Simulation summary

[PBEsol+DMFT] Co₄NiCu in R3, no. 146: highest long-lived on-site d-electron moment in the paramagnetic (PM) phase = 1.043 μ_B, maximum instantaneous local moment of a d shell = 1.670 μ_B
[MACE-MPA-0 (machine-learned potential)] Cd₃Hg₂ZnTe₆ in P1, no. 1, Bi substituting for Te (site 6 of 6), 1 of 18 replaced: substitution energy E_sub = 1.4 eV
[HSE06] ScPdAu₄ (010) in C2/m, no. 12, d_slab = 17.3 Å: work function Φ = 4.7 eV
[PET-OMat-S (machine-learned potential)] WCr4Ga in F-43m, Cd substituting for Ga, 1 in 4: substitution energy E_sub = 1.2 eV
[HSE06] LiMg₂ScTe₄ in Fmm2, no. 42: calculated VBM–CBM gap = 3.0 eV
[MS0] Ta2PdS6 in C2/m, Te substituting for S (site 2 of 3), 1 in 18: near-Fermi-level density of states (DOS, window half-width ≈ 0.4 eV) = 0.099 states/eV per atom
[r2SCAN] Pt5GaP in P4/mmm: a-axis lattice constant = 3.914 Å, unit cell dimension c = 6.887 Å [observed: a = 3.9, c = 6.856 Å (tetragonal 1-5-1 layered structure, 300 K, synchrotron powder XRD)]
[r2SCAN] Cu2Si in P-62m: near-Fermi-level density of states (DOS, window half-width ≈ 0.2 eV) = 0.222 states/eV per atom
[r2SCAN] SrMn₂Ge₂ in I4/mmm, no. 139: a-axis lattice constant = 4.336 Å, unit cell dimension c = 11.12 Å [observed: a = 4.305, c = 10.929 Å (295 K, powder X-ray diffraction)]
[GAM] Au₃GaSn in P2₁/m, no. 11: near-Fermi-level density of states (DOS, window half-width ≈ 0.2 eV) = 0.353 states/eV per atom
[SG4] CaPtAs (112̄0) in P6̄m2, no. 187, d_slab = 4.2 Å (remark: doubtful: it includes the strain energy of another functional's geometry): surface energy γ = 0.9 J m⁻²
[AM05] Cs₂In₂As₂O (010) in C2/m, no. 12, d_slab = 8.7 Å: ionization potential = 3.4 eV
[PBEsol] Ru₅Rh in P6̄m2, no. 187, neutral N interstitial defect, 54-atom host supercell, Rh-rich regime (remark: doubtful): formation enthalpy = 1.9 eV
[r2SCAN] Pb3Sn3SeTe5 in P2/m, Bi substituting for Pb (next to 6 Te), 1 in 6: a-axis lattice constant = 7.829 Å, cell length b = 4.532 Å, unit cell dimension c = 11.05 Å, avg. dopant–NN distance (6 neighbors) = 3.176 Å, relative change in volume per atom = -0.110 %
[PBEsol] Sr₂NF (001) in Fd3̄m, no. 227, d_slab = 13.2 Å: electron affinity χ = 1.5 eV
[HISS] SrCa3Zn2 in P4mm, (110) surface, 5.3 Å film: work function Φ = 2.7 eV